Computed values

Ga₅Al₂SbAs₆ (R3m); DFT (PBEsol); length of lattice vector a: 4.057 angstrom; c lattice constant: 69.65 angstrom; crystal density: 4.887 g/cm^3; avg. NN distance rNN: 2.466 angstrom; distance from arsenic to the closest atom in its first coordination shell: 2.452 angstrom; first-shell As bond distance (max.): 2.475 angstrom
RhCuAl4 (Cmmm); PET-OMat-S (machine-learned potential); average volume per atom: 17 A^3/atom
HfMoN₂ (P-6m2); MACE-MPA-0 (machine-learned potential); formation enthalpy: -0.8 eV atom⁻¹
rock-salt YS (Fm-3m); PET-MAD-S 1.6 (machine-learned potential); average volume per atom: 21 A^3/atom; vs experimental value: volume = 20.65 Å³/atom (diffraction)
Be₃MnAu₃Cd (R3); PET-OMat-S (machine-learned potential); formation enthalpy: 0.0 eV atom⁻¹
CsPbBr₂I (P4/mmm), under biaxial strain of +1.6% in the (100) plane; DFT (PBEsol); energy difference ΔE with respect to the unstrained lattice: 3.263 meV atom⁻¹; average in-plane stress (tensile positive): 0.746 GPa
CuCrTiTe₄ (Ima2); DFT (PBEsol); magnetization M: 0.4 Bohr magnetons per atom
Rb₂WBr₆ (Fm-3m); DFT (PBE); Poisson's ratio (Hill): 0.292; longitudinal sound velocity vl (polycrystalline): 1.913 km s⁻¹; speed of sound (shear waves, polycrystal): 1.036 km s⁻¹; elastic-constant Debye temperature TD: 105.9 K
CaF2-type NiSi₂; DFT-LDA; electronic DOS in a window of about ±0.2 eV centered on the Fermi energy: 0.293 states/eV per atom; mean Fermi speed: 6.697 10⁵ m/s
WSnHfSe6 (P3m1), on the lattice of VSnHfSe6; DFT-LDA; electronic DOS in a window of about ±0.2 eV centered on the Fermi energy: 0.229 states/eV per atom
α-B (R-3m), +1.2% shear strain between [1-100] and [0001]; GW (G0W0 from PBE); calculated band gap Eg: 1.9 eV; vs experimental value: unstrained B (β-rhombohedral, R-3m): band gap = 1.45 eV (indirect interband, 10B enriched, extrapolated to 0 K)
WS2 (P63/mmc), +2% biaxial strain in the (0001) plane; GFN1-xTB (tight binding); calculated minimum direct energy gap: 1.833 eV; vs experimental value: unstrained WS2 (P63/mmc): smallest direct gap = 2.0 eV (300 K, A exciton transition energy, exciton binding not added)
ordered TiPtSi₀.₅Ge₀.₅ (P-4m2), -3.6% [100] uniaxial strain, lateral dimensions fixed; DFT (PBEsol); energy difference ΔE with respect to the unstrained lattice: 19.90 meV atom⁻¹; stress along the uniaxial loading direction (positive for tension): -10.65 GPa
ordered Ba₀.₅Sr₀.₅O₂ (I422); DFT (PBEsol); min. optical phonon freq. at Γ (imag. as negative): 93.62 1/cm
Pb2HfNbO6 (P4/mmm), +4.5% shear strain between [110] and [001]; DFT (PBE); avg. NN distance rNN: 2.180 angstrom; distance from oxygen to the closest atom in its first coordination shell: 2.035 angstrom; first-shell O bond distance (max.): 2.096 angstrom
Cu2CoSn (Fm-3m); DFT-LDA; electronic DOS in a window of about ±0.2 eV centered on the Fermi energy: 0.862 states/eV per atom; mean Fermi speed: 3.553 10⁵ m/s; spin polarization ratio near the Fermi energy: -44.46 %; largest atomic spin magnetic moment: 0.815 μ_B